Simulation summary

Compound	Space group	Method	Volume [Å³/atom]	lab value
Ba3Ge4Si2	#12	r²SCAN	28.1	-
V-Pt-Ga compound V6PtGa5	#71	r²SCAN	14.3	-
Zr-Co-Pt compound Zr3Co8Pt	#160	r²SCAN	13.6	-
Au3Cs6H2Br	#12	r2SCAN+rVV10	41.2	-
AgZn2Al	Pmmm	r²SCAN	15.4	-
La-Al compound La3Al	#59	r²SCAN	30.7	-
BaTlTeBr	#166	r2SCAN+rVV10	39.8	-
V-Ni-Rh compound VNi14Rh	#38	r²SCAN	10.9	-
PbCl2-type thorium dioxide	-	r²SCAN	13.7	ThO2 (Fm-3m): volume 14.63 Å³/atom (diffraction)
CoNi2RhIr	P21/m	r²SCAN	12.2	-
Pb2ScPaO6	C2/m	r²SCAN	14.9	-
Mn3Sn2Ge (manganese tin germanide)	#191	r²SCAN	18.0	-
NbAsO4	#2	r²SCAN	13.8	-